First-principles data

CdCl2 [P-3m1] was studied in HSE, where its theoretical minimum direct band gap equals 5.13 eV. When CdCl2 (R-3m) is measured, the band gap is 6.4 eV (single crystal, near-normal-incidence reflectance).

Within r2SCANh, Al$_{7}$CuGeP$_{8}$S$_{8}$Zn$_{7}$ [R3m] is found to have a theoretical minimum direct band gap of 1.69 eV, a theoretical band gap with SOC of 1.68 eV and an energy above the convex hull of competing phases of 16 meV per atom.

Within HSE, strontium beryllium fluoride (SrBeF$_{4}$) [I4$_{1}$/a] is found to have a theoretical minimum direct band gap of 10.08 eV.

lithium magnesium gallium telluride (LiMg$_{2}$GaTe$_{4}$) [I-4] was studied in HSE, where its theoretical minimum direct band gap equals 2.50 eV and its theoretical band gap with SOC equals 2.20 eV.

Within r2SCAN+rVV10, HgCdBe3Se5 [P21] is found to have a theoretical minimum direct band gap of 2.19 eV.

Within HSE, rubidium yttrium telluride (RbY$_{7}$Te$_{20}$) [P-1] is found to have a theoretical minimum direct band gap of 0.34 eV.

Within HSE, AlBeHO$_{3}$ [R3m] is found to have a theoretical minimum direct band gap of 8.46 eV.

Li6TeS2 [P-31m] was studied in HSE, where its theoretical minimum direct band gap equals 3.34 eV, its theoretical band gap with SOC equals 3.17 eV, its mass density equals 2.04 g/cm^3 and its energy above the convex hull of competing phases equals 127 meV per atom.

Within HSE, O$_{8}$P$_{2}$SnSr [C2/c] is found to have a theoretical minimum direct band gap of 6.09 eV, a theoretical band gap with SOC of 5.87 eV, a mass density of 4.06 g/cm^3 and an energy above the convex hull of competing phases of -11 meV per atom. In the lab, it shows a density of 4.146 g/cm³ (single crystal, 298 K, X-ray density, single-crystal X-ray diffraction). In the lab, O8P2SnSr (phase not stated) shows an optical gap of 3.76 eV (UV absorption edge, UV-Vis absorption).

kappa-Ga$_{2}$O$_{3}$ was studied in HSE, where its theoretical minimum direct band gap equals 4.28 eV and its theoretical band gap with SOC equals 4.28 eV. When it is measured, the smallest direct gap is 5.0 eV (ε (κ)) and the band gap is 4.9 eV (κ).

CuAu-I ordered In$_{0.5}$Ga$_{0.5}$As was studied in HSE, where its theoretical minimum direct band gap equals 0.71 eV and its theoretical band gap with SOC equals 0.58 eV. In the lab, In0.5Ga0.5As (alloy) shows a band gap of 0.8 eV (polycrystal, 100 K, direct, n = 5e16 to 2.5e18 cm-3, photoconductivity). In the lab, In0.5Ga0.5As (alloy, F-43m) shows a band gap of 0.72 eV (polycrystal, 300 K, direct, n = 5e16 to 2.5e18 cm-3, photoconductivity).

K2Na2BaSrO4 [P-3m1] was studied in HSE, where its theoretical minimum direct band gap equals 2.85 eV and its theoretical band gap with SOC equals 2.78 eV.

Within r2SCAN+U, silver molybdenum oxide (AgMo$_{2}$O$_{7}$) [P2$_{1}$] is found to have a theoretical minimum direct band gap of 0.80 eV.

Within HSE, K2TeSe2 [Cmc21] is found to have a theoretical minimum direct band gap of 1.47 eV and a theoretical band gap with SOC of 1.22 eV.

Within HSE, In15GaO24 [R-3] is found to have a theoretical minimum direct band gap of 2.65 eV and a theoretical band gap with SOC of 2.63 eV.

Within HSE, C$_{3}$La$_{2}$O$_{9}$ [R-3c] is found to have a theoretical minimum direct band gap of 6.24 eV and a mass density of 2.93 g/cm^3.